Simulation summary

Within DFT-LDA, B2 CsBr ((110) plane strained biaxially by +2.4%, remaining dimensions unchanged) is found to have a lowest optical phonon at the zone centre (negative if imaginary) of 66.89 cm⁻¹.
Within Stillinger-Weber (force field), Cd6S5Se (space group Cm, no. 8) is found to have a shear modulus (Hill average) of 39.68 GPa and a Young's modulus (Hill average) of 97.45 GPa.
Experiment gives Tl (hcp, P63/mmc) a density of 11.85 g/cm³ (298 K). face-centered cubic Tl was studied in DFT (PBEsol), where its lattice constant a equals 4.821 Å, its density equals 12.11 g/cm³, its mean distance to the nearest neighbour equals 3.409 Å, its shortest distance from Tl to its first shell of neighbours equals 3.409 Å and its longest distance from Tl to its first shell of neighbours equals 3.409 Å.
In experiments on CdTe (F-43m), the formation enthalpy is -92.5 kJ/mol (single crystal, 298 K). wurtzite CdTe (space group P6_3mc, no. 186) was studied in PET-MAD-S 1.6 (machine-learned potential), where its energy of formation equals -0.58 eV/atom.
Within PET-MAD-S 1.6 (machine-learned potential), Bi2Li3Na3 (space group P3m1, no. 156) is found to have a lowest optical phonon at the zone centre (negative if imaginary) of 34.82 cm⁻¹.
Within DFT (PBE), a sheet of W2Se3S is found to have a computed smallest direct gap of 1.591 eV.
Experiment gives unstrained CoSi (P213) a C11 of 354.3 GPa (single crystal, 6.5 K, sound velocities), a C12 of 131.3 GPa (single crystal, 300 K) and a C44 of 115.9 GPa (single crystal, 300 K). Within PET-OMAD-S (machine-learned potential), B20 CoSi (space group P213) (on the lattice of CoGe) is found to have a shear modulus (Hill average) of 76.03 GPa, a Young's modulus (Hill average) of 184.6 GPa, an elastic constant C11 of 184.7 GPa, an elastic constant C12 of 68.95 GPa, an elastic constant C44 of 91.27 GPa and a Poisson's ratio (Hill average) of 0.214.
Within DFT (PBE), antiperovskite Cr3GaN (space group Pm-3m) (-1.5% uniaxial strain along [111]) is found to have a computed band gap of 0.00 eV.